[r2SCAN] K2Pt2Ge (space group C2/c): G-modulus = 22 GPa, tensile modulus = 58 GPa
[r2SCAN] tetragonal Ba₂Sc₂O₅ (space group P4/mmm): G-modulus = 50 GPa, tensile modulus = 132 GPa
[r2SCAN+rVV10] monoclinic MnSb₂S₄: G-modulus = 12 GPa, tensile modulus = 31 GPa
[r2SCAN] Ga4V2O11 (space group P21/c): G-modulus = 28 GPa, tensile modulus = 73 GPa
[r2SCAN] rhombohedral AuScO₂ (space group R-3m): G-modulus = 44 GPa, tensile modulus = 121 GPa
[r2SCAN+rVV10] BaAu2SiSe4 (space group I222): G-modulus = 11 GPa, tensile modulus = 30 GPa
[r2SCAN+D4] tetragonal Pa₂Te (space group P4/nmm): G-modulus = 35 GPa, tensile modulus = 92 GPa
[r2SCAN+rVV10] alpha-trimagnesium dibismuthide: G-modulus = 18 GPa, tensile modulus = 48 GPa [expt.: shear modulus = 13.4 GPa (resonant ultrasound spectroscopy), Young's modulus = 36 GPa (by resonant ultrasound spectroscopy)]
[r2SCAN+rVV10] orthorhombic NbTe₃ (space group Cmcm): G-modulus = 26 GPa, tensile modulus = 65 GPa
[r2SCAN] tetragonal K₄PbGe₃ (space group P-4b2): G-modulus = 9 GPa, tensile modulus = 23 GPa
[r2SCAN] orthorhombic BeGeAs₂ (space group Pmc2₁): G-modulus = 58 GPa, tensile modulus = 139 GPa
[r2SCAN] orthorhombic Al₂SiSeS₄ (space group Imm2): G-modulus = 22 GPa, tensile modulus = 55 GPa
[r2SCAN] rhombohedral yttrium(III) oxide (space group R-3c): G-modulus = 67 GPa, tensile modulus = 174 GPa [expt.: Y2O3 (Ia-3): shear modulus = 66.3 GPa (single crystal, 295 K, Brillouin spectroscopy), Young's modulus = 175 GPa (298 K)]
[r2SCAN] rhombohedral Lu₂PtB₃C₃Bi (space group R3): G-modulus = 62 GPa, tensile modulus = 157 GPa
[r2SCAN] MgNi4P3 (space group P4/mmm): G-modulus = 57 GPa, tensile modulus = 152 GPa
[r2SCAN] triclinic Ga₂Al₃BiSb₃As (space group P1): G-modulus = 34 GPa, tensile modulus = 85 GPa
[r2SCAN+rVV10] hexagonal HgNbHSe₂ (space group P-6m2): G-modulus = 21 GPa, tensile modulus = 55 GPa
[PBEsol] rhombohedral HfTi₂Nb₄Mo (space group R-3m): G-modulus = 38 GPa, tensile modulus = 106 GPa
[r2SCAN+rVV10] Cd2InAsS2 (space group Cmc21): G-modulus = 20 GPa, tensile modulus = 54 GPa
[r2SCAN] RbNa2Sc(PO4)2 (space group P-3m1): G-modulus = 46 GPa, tensile modulus = 113 GPa
[r2SCAN] Na2AgAl3Se6 (space group C2/c): G-modulus = 15 GPa, tensile modulus = 39 GPa
[r2SCAN] orthorhombic YTaRu₃OsSn₂ (space group Pmm2): G-modulus = 111 GPa, tensile modulus = 282 GPa
[r2SCAN] trigonal SmLu₂Bi₃ (space group P-3m1): G-modulus = 38 GPa, tensile modulus = 93 GPa
[r2SCAN] trigonal BiAlTeO₆ (space group P-31c): G-modulus = 78 GPa, tensile modulus = 200 GPa
[r2SCAN] cubic Rb₂Pd (space group Fm-3m): G-modulus = 5 GPa, tensile modulus = 13 GPa
[r2SCAN] monoclinic CsYNi₄Hf₄Te₁₀ (space group Cm): G-modulus = 9 GPa, tensile modulus = 24 GPa
[r2SCAN+rVV10] Lu2ZnS4 (space group Fd-3m): G-modulus = 35 GPa, tensile modulus = 91 GPa
[r2SCAN] fluorite-type copper dialuminide (space group Fm-3m): G-modulus = 62 GPa, tensile modulus = 156 GPa [expt.: CuAl2 (I4/mcm): shear modulus = 41.4 GPa (4.2 K, ultrasonic pulse-echo), Young's modulus = 110 GPa]
[r2SCAN+U] orthorhombic RbMnHfF₇ (space group Cmcm): G-modulus = 30 GPa, tensile modulus = 78 GPa
[r2SCAN+rVV10] tetragonal CsAu₃Ga₄ (space group P4/mmm): G-modulus = 13 GPa, tensile modulus = 34 GPa
[r2SCAN+D4] hexagonal Sb₂Te: G-modulus = 22 GPa, tensile modulus = 54 GPa
[r2SCAN] trigonal tin monophosphide (space group P-3m1): G-modulus = 25 GPa, tensile modulus = 64 GPa